In experiments on Mg2SiO4 (Fd-3m), the linear thermal expansion coefficient is 6.2 10⁻⁶/K (295 K, experimental ambient value). At the r2SCAN meta-GGA level, Mg2SiO4 (Fd-3m) shows a share of the positive part of the expansion at 300 K that modes with a negative Grüneisen parameter cancel, by r2SCAN of 0.00 % and a mean linear thermal expansion at 300 K in the full quasi-harmonic approximation by r2SCAN of 6.8 10⁻⁶/K.
At the AMSET without the carriers' screening of phonons (r2SCAN's bands fitted to HSE06's, with spin-orbit coupling) level, GaSe3 (P-1) (temperature: 900, bands: hse06, carriers: holes, doping: 19) shows a mobility of holes at 900 K by AMSET of 3 cm²/(V s), a mobility of holes at 900 K by AMSET along the second-best axis of 1 cm²/(V s), a share of polar phonons in the pure crystal's scattering of holes at 900 K of 81 %, a rate at which polar phonons scatter holes in the pure crystal at 900 K of 294.0 per ps, a mobility with 10¹⁹ holes per cm³ at 900 K by AMSET of 3 cm²/(V s) and a conductivity with 10¹⁹ holes per cm³ at 900 K by AMSET of 4 S/cm.
At the r2SCAN+rVV10 level, monoclinic In7As5S3 (Cm, monoclinic) shows a volume of 27.7 Å³/atom.
According to r2SCAN+rVV10, the (001) facet of triclinic IrRh3S6 (P-1, triclinic) (remark: may be polar) has a surface energy of 1.53 J/m2.
At the Boltzmann equation in PET-MAD, on a structure that the potential relaxed and DFT didn't level, Pb4Sn2Ta2O13 (Cm) (temperature: 300) shows a share of the lattice thermal conductivity that is tunnelling between modes at 300 K by the Boltzmann equation in a learned potential of 42.00 %, a share of the heat-carrying phonons' scattering that is by four-phonon collisions at 300 K by the Boltzmann equation in a learned potential of 12.0 %, a free path beyond which half of the heat is carried at 300 K by the Boltzmann equation in a learned potential of 1.7 nm, a lattice thermal conductivity along a at 300 K by the Boltzmann equation in a learned potential of 1.24 W/(m K), a lattice thermal conductivity along b at 300 K by the Boltzmann equation in a learned potential of 1.59 W/(m K) and a lattice thermal conductivity along c at 300 K by the Boltzmann equation in a learned potential of 1.23 W/(m K).
According to AMSET (on r2SCAN's bands), CaO (P63/mmc) (wavelength: 193, thickness: 2000, diameter: 50, bias: 3, gap: HSE06, bands: semilocal) has a mobility of electrons in the photodiode of 102.7 cm²/(V s) and a mobility of holes in the photodiode of 26.5 cm²/(V s).
At the HSE06 with spin-orbit coupling level, trigonal Cd2MgP2 (P-3m1, trigonal) shows a calculated band gap of 0.95 eV.
At the HSE06, on the structure from r2SCAN+U level, CsCr3O8 (Pnma) shows an electronic permittivity of 3.66.